Computed values

[HSEsol] Cs2TeBr4I2 (space group C2/m): calculated band-gap energy = 2.07 eV [observed: Cs2TeBr4I2 (alloy, Fm-3m): band gap 1.73 eV (300 K, UV-vis absorption)]
[GGA-PBEsol] Cu2GaBS4 (space group I-4), [100] axis strained uniaxially by +1.5%: calculated band-gap energy = 1.77 eV
[revPBE0] BaVF6 (space group R-3m): total magnetic moment per atom = 0.12 μB/atom
[HISS] CaZnAs (space group C2/m): calculated band-gap energy = 0.97 eV
[PBEsol+U] SnHgTeSe (space group Cm) (remark: doubtful: the gap is so narrow that the bands may be inverted): average electron effective mass = 0.31 mₑ
[B3LYP] Cu3VS3Se (space group R3m), -0.75% uniaxial strain along [11-20]: calculated E_g (direct) = 2.593 eV, E_strained − E_unstrained = 0.182 meV atom⁻¹, tension-positive uniaxial stress = -0.350 GPa
[PET-OMAD-S (machine-learned potential)] CsHSe (space group P2_1/m) (remark: without LO-TO splitting): highest phonon wavenumber at q = 0 (without LO–TO splitting) = 2287 cm⁻¹
[MACE-MPA-0 (machine-learned potential)] Pb4Ta2O9 (space group P6_3/m): ΔE_f = -2.09 eV per atom
[TM] TiAgCu4 (space group F-43m): DOS near E_F (about ±0.2 eV) = 0.683 states/eV per atom
[optB88-vdW] indium(II) oxide (InO) (space group I4/mmm): average volume per atom = 19.2 Å^3/atom
[r²SCAN] PbSn5Te6 (space group C2/m): ΔE_f = -0.30 eV per atom
[HISS] ordered In0.75Ga0.25Se0.75S0.25 (space group Cm), [001] axis strained uniaxially by +0.5%: calculated band-gap energy = 1.68 eV